Computed values

Compound  Symmetry  Case  Functional  Remark  top zone-centre optical mode [cm^-1]  experiment
LiHf2N3  P-3m1  -  PET-OMat-S (machine-learned potential)  without LO-TO splitting  645  -
LiTcF6  #225  -  SevenNet-0 (machine-learned potential)  without LO-TO splitting  642  -
TiCu2Zn  F-43m  -  HSE06  without LO-TO splitting  277  -
TiTaZn4  P4/mmm  -  HSE06  without LO-TO splitting  244  -
Sr3Ca3CoCu2Al3  Cm  at 0.5 GPa  r2SCAN  without LO-TO splitting  303  -
ScPdAg4  F-43m  -  HSE06  without LO-TO splitting  284  -
Pt2Pd2Cd  Immm  -  r2SCAN  without LO-TO splitting  182  -
Cd2HgZnSe4  #8  -1.6% (001) biaxial strain  PET-OMat-S (machine-learned potential)  without LO-TO splitting  199  -
MgB2SeS3  Cm  +2.25% biaxial strain in the (100) plane, other dimensions held  PBEsol  without LO-TO splitting  757  -
Si2CSn  #42  +1.5% (010) biaxial strain  BEEF-vdW  without LO-TO splitting  656  -
Ba2ScFeO6  #225  -  LC-ωPBE  not the ground state; without LO-TO splitting  755  -
PbHg2ZnTe4  P-4m2  -  PBEsol+D3(BJ)  without LO-TO splitting  185  -
In2Al3As2Sb3  #160  -1.5% (0001) biaxial strain  PBEsol  without LO-TO splitting  358  -
GaAlB2Sb4  #25  +1% (001) biaxial strain  PBEsol  without LO-TO splitting  504  -
ScIn2N3  #164  -  SOGGA  without LO-TO splitting  587  -
CdHg3Zn2S6  #156  -  Stillinger-Weber (force field)  without LO-TO splitting  445  -
Sc3LiAl2  P4/mmm  -  HSE06  without LO-TO splitting  349  -
CoTe5  P2/m  at 2 GPa  r2SCAN  without LO-TO splitting  219  -
WP2  #12  ε_[100] = -1.5%, uniaxial  PBEsol  without LO-TO splitting  508  unstrained WP2 (C2/m): highest zone-centre phonon = 508 cm⁻¹ (single crystal, Raman scattering)
Zr4PtCu  #97  -  EAM (force field)  without LO-TO splitting  226  -
CdMn2SnO6  #146  -  r2SCAN  without LO-TO splitting  603  -
AlGaSnI6  #146  ε_[1-100] = +1%, uniaxial  HSE06+D3(BJ)  without LO-TO splitting  385  -
YTeI  #129  -  PET-OMat-S+D3(BJ) (machine-learned potential)  without LO-TO splitting  170  -
Li2TaBiO6  #146  +0.5% (0001) biaxial strain  r2SCAN  without LO-TO splitting  789  -